First-principles data

| Crystal | Space group | Case | Theory | Remark | Result | measured |
|---|---|---|---|---|---|---|
| orthorhombic Ge1 O8 Si2 Sn1 | Pmmm | - | GGA-PBEsol | - | lattice constant a 2.874 Å; lattice constant b 6.200 Å; lattice constant c 6.299 Å; density 5.555 g/cm³; mean distance to the nearest neighbour 1.831 Å; shortest distance from Ge to its first shell of neighbours 1.906 Å | - |
| 2H-copper indium oxide | - | - | GGA-PBE | - | lowest optical phonon at the zone centre (negative if imaginary) 37.96 cm⁻¹ | - |
| BaZnOS | Cmcm | -2% uniaxial strain along [100] | DFT-LDA | - | theoretical band gap 2.1 eV | unstrained BaZnOS (Cmcm): optical gap = 3.9 eV (give or take 0.3, at an unstated temperature, by diffuse-reflectance spectroscopy) |
| tetragonal Ca1 Cu1 O4 Zr1 | I4mm | - | GGA-PBE | doubtful: it includes the strain energy of another functional's geometry | energy of formation -2.4 eV per atom | - |
| tetragonal Ba1 O2 S1 Ti1 | P4/mmm | - | GGA-PBE | - | mean electron mass 0.40 electron masses | - |
| Cd6S5Se | P3m1 | - | GGA-PBEsol | - | density 4.987 g/cm³; mean distance to the nearest neighbour 2.534 Å; lattice constant a 4.154 Å; lattice constant c 20.36 Å; mean distance from the Cd site to its 4 nearest neighbours 2.545 Å | - |
| InN | F-43m | -3% biaxial strain in the (001) plane, other dimensions held | GGA-PBEsol | without LO-TO splitting | top optical phonon 514 cm⁻¹ | InN (F-43m): highest zone-centre phonon = 457 cm⁻¹ (film, Raman scattering) |
| wurtzite SiGe | P63mc | +3% equibiaxial strain in (0001) | Tersoff (force field) | - | energy relative to the unstrained cell 22.74 meV/atom; mean in-plane stress, positive in tension 5.444 GPa | - |